First-principles data

When Mn5Si3O12 (Ia-3d) is measured, the volume is 10.40 Å³/atom (diffraction). Mn5Si3O12 garnet was studied in r²SCAN0, where its average volume per atom equals 10.2 Å^3/atom.